Calculated properties

C15H12Cl4N4S4 (C2/c) / r2SCAN+rVV10 / calculated least direct gap: 1.66 eV
Br5CaLiRb2 (Cmc2_1) / r2SCAN+rVV10 / calculated least direct gap: 4.94 eV
YRhH6 (R-3m) / HSE06 / calculated least direct gap: 2.96 eV / calculated band gap with spin-orbit coupling: 1.82 eV
Cs2I5Li3 (C2/m) / HSE06 / calculated least direct gap: 4.96 eV / calculated band gap with spin-orbit coupling: 4.67 eV / calculated least direct gap with spin-orbit coupling: 4.67 eV
La4O4Se3 (Amm2) / HSE06 / calculated least direct gap: 2.28 eV / calculated band gap with spin-orbit coupling: 2.23 eV; vs measured: band gap = 1.89 eV (diffuse reflectance)
Ag3Cl2F6Nb (C2/m) / HSE06 / calculated least direct gap: 3.56 eV / calculated band gap with spin-orbit coupling: 3.42 eV
Cu2ErO4Y (P-3m1) / HSE06 (remark: 4f levels left out) / calculated least direct gap: 4.07 eV
Y3Si5ON9 (Pbcm) / HSE06 / calculated least direct gap: 4.32 eV / calculated band gap with spin-orbit coupling: 3.82 eV; vs measured: band gap = 4.0 eV (powder)
CrF6Sr (C2/m) / r2SCAN+U / calculated least direct gap: 0.99 eV
Br4MnRb2 (P2_1/m) / HSE06 / calculated least direct gap: 4.81 eV
GdLuCu2O2Te2 (P4mm) / HSE06 / calculated least direct gap: 2.05 eV / calculated band gap with spin-orbit coupling: 1.80 eV
InTi5Se8 (C2/m) / HSE06 / calculated least direct gap: 0.62 eV